Calculated properties

compound & symmetry & case & method & atomic volume [Å³ per atom] & measured \\
\hline
Nb₂O₅Ti & P1̄ & - & r2SCAN+U & 11.8 & - \\
Ba₂MoNbO₆ & Fm3̄m & - & HSE06 hybrid DFT & 13.6 & - \\
CuGaTi₆ & P4/mmm & - & r2SCAN meta-GGA & 16.1 & - \\
Ga₂Mn₂Th & I4/mmm & - & r2SCAN meta-GGA & 19.2 & - \\
CaMnS₂ & C2/c & - & r2SCAN+rVV10 & 20.0 & - \\
Zn2TiTe4 & I-4 & - & r2SCAN+rVV10 & 30.6 & - \\
β-molybdenum disilicide & - & - & r2SCAN meta-GGA & 13.3 & MoSi2 (I4/mmm): volume = 13.42 Å³/atom (diffraction) \\
Dy₂Eu₃Si₃ & C2/m & - & r2SCAN meta-GGA & 26.4 & - \\
N₁₂Ti₇V₆ & R3̄ & - & r2SCAN meta-GGA & 9.5 & - \\
MoB2O6 & Cm & - & r2SCAN meta-GGA & 15.2 & - \\
CoPd₂Te₂ & C2 & - & GGA-PBEsol & 19.3 & - \\
Ge₃N₅Ti & P2₁/m & - & r2SCAN meta-GGA & 13.0 & - \\
GeSeS3 & Pna21 & - & r2SCAN+rVV10 & 25.5 & - \\
Na₂O₇Se₂ & P1̄ & - & HSE06 hybrid DFT & 15.0 & - \\
B₂Fe₇Ho₃Mn₆ & P6/mmm & - & r2SCAN meta-GGA & 14.5 & - \\
CuGeNbO₅ & P2₁/c & ISPIN = 1 & r2SCAN meta-GGA & 12.7 & - \\
Au7Sn2C & P42/mmc & - & r2SCAN meta-GGA & 19.2 & - \\
O₄TiV & P2₁ & - & r2SCAN+U & 10.1 & - \\
vanadium(III) oxyfluoride & P2₁2₁2₁ & - & r2SCAN+U & 10.0 & - \\
O₆RuZr₂ & P2₁/c & - & r2SCAN meta-GGA & 11.5 & - \\
Hg3BeS4 & P31 & - & r2SCAN+rVV10 & 22.0 & - \\
BaK₅Nb₆O₁₈ & Immm & - & r2SCAN meta-GGA & 12.9 & - \\
Ca5Fe2N6 & C2/c & - & r2SCAN meta-GGA & 14.1 & - \\
O₆Rh₂W & P4₂/mnm & - & r2SCANh & 10.7 & - \\
GeY₄ & I4₁/amd & - & r2SCAN meta-GGA & 31.0 & - \\
ordered InSb₀.₅As₀.₅ & P3m1 & - & r2SCAN+rVV10 & 31.4 & - \\
O₇PdTa₂ & C222₁ & - & r2SCAN+rVV10 & 11.4 & - \\
AlO₅RuV & P2₁/c & - & r2SCAN+U & 9.6 & - \\
molybdenum(VI) oxide & P2/c & ISPIN = 1 & r2SCAN+rVV10 & 12.9 & MoO3 (Pnma): volume = 12.68 Å³/atom (diffraction) \\
MoN₂Sn & Aem2 & - & r2SCAN+rVV10 & 14.3 & - \\
Cs₂Se₃Ti & Cmcm & - & r2SCAN meta-GGA & 35.4 & - \\
FeHg₂LiTe₄ & I4̄2m & - & r2SCAN+rVV10 & 31.6 & - \\